Computed values

| compound | space group | case | measured | method | remark | result |
|---|---|---|---|---|---|---|
| Ti2ScAsO6 | R3 | - | - | SevenNet-l3i5 (machine-learned potential) | - | bulk modulus B0 97 GPa |
| PbCdLa | P63mc | - | - | HSE06 | doubtful | volume per atom 28.8 A^3/atom |
| Nb10Ge7 | P-31m | - | - | r2SCAN+SOC | - | density of states N(E) averaged over approximately EF ± 0.4 eV 0.496 states/eV per atom |
| 2H-LiTaSe2 | P63/mmc | - | - | SevenNet-0 (machine-learned potential) | - | volume per atom 18.5 A^3/atom |
| PtHf3Se8 | P1 | - | - | M06-SX | - | computed VBM–CBM gap 1.29 eV |
| WMnB | P4/mbm | - | - | r²SCAN | doubtful | volume per atom 10.8 A^3/atom |
| ordered GeS0.2Te0.8 | C2/m | - | - | r²SCAN | - | cell length a 13.72 Å; lattice parameter b 4.151 Å; unit cell dimension c 10.12 Å; density ρ 5.985 g/cm3; average nearest-neighbour interatomic distance 2.859 Å; cell angle beta (conventional cell) 119.4 degrees |
| niobium monotelluride | P63/mmc | - | - | PET-OMAD-S (machine-learned potential) | - | elastic stiffness c44 134.5 GPa; isotropic Poisson ratio (VRH) 0.275; longitudinal acoustic velocity (polycrystalline average) 4.921 km/s; polycrystalline transverse sound velocity 2.740 km/s; Debye temperature from elastic constants 329.4 K |
| Hf2GaC | R3m | at 6 GPa | - | r2SCAN+SOC | - | volume per atom 15.6 A^3/atom |
| CuIn2O4 | I4/mmm | - | - | N12 | - | density of states N(E) averaged over approximately EF ± 0.2 eV 0.106 states/eV per atom |
| CrPbF6 | R-3m | with the lattice vectors of PbRhF6 | - | PBEsol | - | density of states N(E) averaged over approximately EF ± 0.2 eV 0.807 states/eV per atom; spin polarisation of the electronic states near the Fermi level 100 %; largest local spin magnetic moment μ_spin 1.921 Bohr magnetons |
| Mn6ZrGe6 | P6/mmm | parallel spins | Mn6ZrGe6 (P6/mmm): ordered moment 2.06 μB (for Mn, 300 K, neutron powder diffraction) | WC | - | density of states N(E) averaged over approximately EF ± 0.4 eV 0.497 states/eV per atom; largest local spin magnetic moment μ_spin 2.171 Bohr magnetons |
| Pt3Co | Pm-3m | tetrahedral spin order | - | PBEsol | - | computed VBM–CBM gap 0.00 eV |
| TiRu5Al4 | P4/mmm | - | - | LAK | doubtful: it includes the strain energy of another functional's geometry | E_form -0.78 eV atom⁻¹ |
| GaAu3Mn | P21/m | ferromagnetic configuration | - | PBEsol | - | cell length a 4.756 Å; lattice parameter b 4.684 Å; unit cell dimension c 7.557 Å; density ρ 14.83 g/cm3; average nearest-neighbour interatomic distance 2.725 Å; cell angle beta (conventional cell) 107.9 degrees |
| ZrO2 | Pnma | at 1.5 GPa | - | PBEsol | - | maximum first-shell bond length around oxygen 2.119 Å; dilatation ΔV/V -1.220 % |
| ZnNa2SiTe4 | I-4 | - | - | PBEsol | - | conduction-band effective mass 1.42 m₀ |
| α-oxygen | C2/m | relaxed from C2/c | - | OFR2 | - | total magnetic moment per atom 1.00 μB per atom |
| Ir7Ge3Si | P-6m2 | - | - | r²SCAN | - | volume per atom 15.3 A^3/atom |
| GaSc | Pnma | - | - | r2SCAN-L | - | E_form -0.63 eV atom⁻¹ |
| Au2PtCd3 | P4/mmm | - | - | HSE06 | - | computed VBM–CBM gap 0.00 eV |
| Ni2Ir4W5Mo | Cm | +2.4% isotropic strain within the (001) plane | - | HSE06 | - | computed VBM–CBM gap 0.00 eV |
| GaMnCo2 | P4/mmm | P4/mmm ordered phase, 67% dissimilar pairs | GaMnCo2 (Fm-3m): saturation moment per atom 1.02 μB | r²SCAN | - | total magnetic moment per atom 1.15 μB per atom |
| CuSiS2Se | C2/m | - | - | EV93 | - | density of states N(E) averaged over approximately EF ± 0.2 eV 0.630 states/eV per atom |
| Sc2PtAl4Si2 | I4/mmm | - | - | SevenNet-0 (machine-learned potential) | - | minimum optical phonon frequency ω_min at the Γ point (imaginary modes negative) 76.54 cm^-1 |
| Mg2MnCdSeTe3 | Pm | on the lattice of Mg2CdHgSeTe3 | - | PBEsol | - | orientationally averaged effective hole mass (harmonic average) 0.389 m₀; largest local spin magnetic moment μ_spin 4.144 Bohr magnetons |
| Cu2SiSe3 | Cc | -1.6% isotropic strain within the (010) plane | - | r²SCAN | - | volume per atom 20.3 A^3/atom |
| β-tin monosulfide | Cmcm | +1% isotropic strain within the (001) plane | unstrained SnS (Pnma): volume 24.31 Å³/atom (diffraction) | SCAN+rVV10 | - | volume per atom 24.2 A^3/atom |
| Cu2BaO2 | I41/amd | +3% equibiaxial strain in (001), other strain components zero | - | rigid-ion Morse (force field) | doubtful: it relaxed to a cell whose proportions differ from the given one's by over 8% | ΔE vs. the undeformed cell 8.229 meV per atom; average of the two in-plane principal stresses (tension taken as positive) 2.539 GPa |
| AlAgTi | P63/mmc | - | - | PBEsol | - | elastic stiffness c33 176.6 GPa; elastic stiffness c44 51.06 GPa; isotropic Poisson ratio (VRH) 0.290; longitudinal acoustic velocity (polycrystalline average) 5.683 km/s; polycrystalline transverse sound velocity 3.089 km/s; Debye temperature from elastic constants 405.9 K |
| Be3Pb3S2Se4 | Cm | +1.5% strain applied along the [010] axis | - | PBEsol | - | orientationally averaged effective hole mass (harmonic average) 0.564 m₀; median optical transition energy 4.096 eV; ΔE vs. the undeformed cell 0.979 meV per atom; uniaxial tensile stress (negative in compression) 0.874 GPa |
| Pd5Mn | Cmmm | - | - | PBEsol | - | E_form -0.14 eV atom⁻¹ |